With BEEF-vdW, we obtain for the (100) surface plane of ordered Sr<sub>0.5</sub>Ca<sub>0.5</sub>TiO<sub>3</sub> (space group #121) (film 8.1 angstroms in thickness) an ionization potential of 6.41 eV.
With DFT-r2SCAN, we obtain for the (101) surface plane of tetragonal rutile SnO<sub>2</sub> (film 13.3 angstroms in thickness) an ionization potential of 7.49 eV. When SnO2 (rutile, P42/mnm) is measured, the ionisation energy is 8.5 eV.
Calculations on a sheet of ordered InTe<sub>0.25</sub>Se<sub>0.375</sub>S<sub>0.375</sub> with DFT-r2SCAN (remark: doubtful) yield an ionization potential of 5.76 eV.
Calculations on the (100) surface of InAl2Sb3 (space group C2) (13.3 Å film) with MS-PBEl yield an ionization potential of 4.78 eV.
With DFT-HSE06, we obtain for the (110) surface plane of ordered SnS<sub>0.2</sub>Se<sub>0.8</sub> (space group #139) (film 11.8 angstroms in thickness) an ionization potential of 4.42 eV.
With DFT-r2SCAN, we obtain for the (100) surface of Cs2PdI2Cl4 (space group I4/mmm) (8.0 Å film) an ionization potential of 6.61 eV.
Calculations on the (010) surface plane of MgBeSe<sub>2</sub> (space group #8) (film 9.6 angstroms in thickness) with DFT-HSE06 yield an ionization potential of 6.53 eV.
With HSE06+D3, we obtain for a sheet of PtSSe (space group #8) (2 layers thick) (remark: doubtful) an ionization potential of 5.61 eV.
Calculations on the (100) surface plane of MgCu<sub>2</sub>SiS<sub>4</sub> (space group #121) (film 10.8 angstroms in thickness) with DFT-r2SCAN yield an ionization potential of 5.76 eV.
Calculations on a sheet of MgMn2O8 (space group P-3m1) (2 layers) with r2SCAN+D3(BJ) yield an ionization potential of 8.75 eV.
With DFT-PBEsol, we obtain for the (11-20) surface plane of BaMgBiH (space group #156) (film 12.0 angstroms in thickness) an ionization potential of 4.18 eV.
Calculations on a sheet of MnCr2O8 (space group P-3) (2 layers) with rVV10 yield an ionization potential of 8.50 eV.
Calculations on the (100) surface plane of ScInCrF<sub>6</sub> (space group #5) (film 8.7 angstroms in thickness) with r2SCAN+rVV10 yield an ionization potential of 5.22 eV.
Calculations on the (100) surface plane of AgPbSeF (space group #129) (film 4.1 angstroms in thickness) with DFT-HSE06 yield an ionization potential of 5.23 eV.
With HISS, we obtain for the (100) surface of Lu2TlF7 (space group Cmmm) (10.3 Å film) an ionization potential of 8.90 eV.
Calculations on the (001) surface plane of KAsF<sub>6</sub> (space group #12) (film 16.8 angstroms in thickness) with DFT (LDA) yield an ionization potential of 9.83 eV.